First-principles data

Within PET-MAD-S 1.6 (machine-learned potential), Ga4Se5S [Cm] is found to have a V/N of 27.2 Å³/atom.

Within GGA-PBEsol, AuCu₃Zn₄ [No. 123] (shear strain of +3% between the [100] and [001] directions) is found to have a lowest zone-center optical phonon frequency (negative if imaginary) of 80.78 cm⁻¹.

Within PET-MAD-S 1.6+D3(BJ) (machine-learned potential), HfPtSi [No. 216] (at p = 5 GPa) is found to have an average lattice thermal conductivity at 300 K of 38.88 W m-1 K-1 and an average κL at 300 K (isotopically pure) of 40.53 W m-1 K-1.

CoNiF₂Br₂ [No. 6] was studied in r²SCAN, where its highest spin moment of any atom equals 2.607 Bohr magnetons.

MgNiP [I4/mmm] was studied in WC, where its average DOS within approximately ±0.2 eV of the Fermi level equals 0.278 states/eV per atom.

ScTeH [No. 187] was studied in PBE0, where its calculated band gap equals 1.83 eV.

BaGa₆ [No. 123] was studied in HSEsol, where its calculated band gap equals 0.00 eV.

Within HSE, Rh2In3 [P-3m1] (at 4 GPa) (remark: without LO-TO splitting) is found to have a highest phonon wavenumber at q = 0 (without LO–TO splitting) of 209 cm⁻¹.

PtSn₂S₅Se [No. 156] was studied in r2SCAN+D3(BJ), where its CBM effective mass equals 0.51 m₀.

Within r²SCAN, KAu₂ [No. 74] is found to have a density of 9.491 g cm⁻³, a mean nearest-neighbour (NN) spacing of 2.943 angstrom, a unit-cell edge length a of 4.754 angstrom, a lattice constant b of 8.054 angstrom, a lattice parameter c of 7.916 angstrom and an Au-site bond length averaged over the 4 nearest neighbours of 2.815 angstrom.

SrCaCd₂ [No. 38] was studied in PET-OMat-S (machine-learned potential), where its incompressibility equals 21 GPa.

Within GGA-PBEsol, Ge [No. 96] (under biaxial strain of +1.5% in the (001) plane) is found to have an E_strain of 4.342 meV/atom and an average of the two in-plane principal stresses (tension taken as positive) of 2.212 GPa.

YGa₃ [No. 221] was studied in GGA-PBEsol, where its heat of formation equals -0.58 eV per atom.

CrB₄ [No. 71] (uniaxial strain ∥ [100]: -0.8%) was studied in HSE (remark: without LO-TO splitting), where its highest phonon wavenumber at q = 0 (without LO–TO splitting) equals 1009 cm⁻¹.

Ga₂Al₂P₃Sb [No. 35] was studied in vdW-DF3-opt2, where its heat of formation equals -0.37 eV per atom.

Within HSE, MgZn5 [P-6m2] is found to have a calculated band gap of 0.00 eV. In experiments on MgZn5 (phase not stated), the band gap is 0 eV (metallic, no gap).

Ag2CdGeSe4 [I-4] was studied in HSE, where its calculated band gap equals 1.14 eV.

Within GGA-PBEsol, HfTiIr₆ [No. 225] is found to have a polycrystalline longitudinal sound velocity of 5.295 km/s, a transverse wave speed cT in a polycrystalline solid of 2.995 km/s and a Debye temperature from elastic wave velocities of 405.7 K.

Within r²SCAN, LiAgGa2Se4 [I-42m] (remark: without LO-TO splitting) is found to have a highest phonon wavenumber at q = 0 (without LO–TO splitting) of 363 cm⁻¹.

H2Ba2SOI2 [Cm] was studied in rVV10, where its calculated band gap equals 3.18 eV.

Within DD-RSH-CAM, Zn3PCl2I [Pm] is found to have a calculated minimum direct band gap of 3.645 eV.

L12 Mn₃Ge [No. 221] was studied in r2SCAN+rVV10, where its V/N equals 13.4 Å³/atom.

Ca₂Mg₃Pd₂ [No. 12] (under biaxial strain of +1% in the (001) plane) was studied in PET-OMat-S (machine-learned potential), where its E_strain equals 0.915 meV/atom and its average of the two in-plane principal stresses (tension taken as positive) equals 0.611 GPa.

Within GGA-PBEsol, Cd₂MgCaSe₄ [No. 10] is found to have a CBM effective mass of 0.22 m₀.

Within LDA, Zr₆AlC [No. 148] is found to have an average DOS within approximately ±0.2 eV of the Fermi level of 0.988 states/eV per atom.

Within GGA-PBEsol, K₃TeH [No. 221] is found to have a polycrystalline shear modulus in the Voigt-Reuss-Hill approximation of 12.71 GPa, a polycrystalline Young's modulus (Hill) of 30.47 GPa, a stiffness matrix element C11 of 36.41 GPa, a stiffness matrix element C12 of 7.11 GPa and a stiffness matrix element C44 of 11.55 GPa.

Within GGA-PBEsol, beta-cristobalite-type GeO₂ [No. 122] is found to have an average lattice thermal conductivity at 300 K of 10.86 W m-1 K-1, a 300 K lattice thermal conductivity (LTC) transverse to the c axis of 12.14 W m-1 K-1, a c-axis phonon thermal conductivity κph at T = 300 K of 8.302 W m-1 K-1 and an average κL at 300 K (isotopically pure) of 11.01 W m-1 K-1. When GeO2 (P42/mnm) is measured, the thermal conductivity is 52.9 W/(m K) (film, 1100 nm, along c, 300 K, time-domain thermoreflectance).

LuScSi₂O₇ [No. 5] was studied in GGA-PBEsol, where its static relative permittivity equals 9.9.

Within GGA-PBEsol, Ca₂Pt₃Rh [No. 166] is found to have a lowest zone-center optical phonon frequency (negative if imaginary) of 78.06 cm⁻¹, a phonon-limited in-plane resistivity ρab at 300 K of 15.81 μΩ·cm, a phonon-limited electrical resistivity ρc at 300 K of 15.50 μΩ·cm, an electron-phonon interaction constant lambda of 0.207 and a conduction-electron mean free path at 300 K of 12.00 nm.

In₂Ga₃As₄P [No. 8] was studied in MACE-MPA-0 (machine-learned potential), where its polycrystalline longitudinal sound velocity equals 4.369 km/s, its transverse wave speed cT in a polycrystalline solid equals 2.341 km/s and its Debye temperature from elastic wave velocities equals 264.6 K.

Zr2Ag3Ge [Pmm2] was studied in HSE12s, where its calculated band gap equals 0.00 eV.

Within r2SCAN+rVV10, Ta₂Mo₂Se₅Te₃ [No. 156] is found to have a V/N of 23.3 Å³/atom.